First-principles data

Experiment gives Pd (Fm-3m) a volume of 14.75 Å³/atom (diffraction). r2SCAN gives fcc palladium a volume of 15.0 Å³/atom.
SCAN gives ScGe₂SbTe₅ in P3m1 a mean electron mass of 0.30 m_e.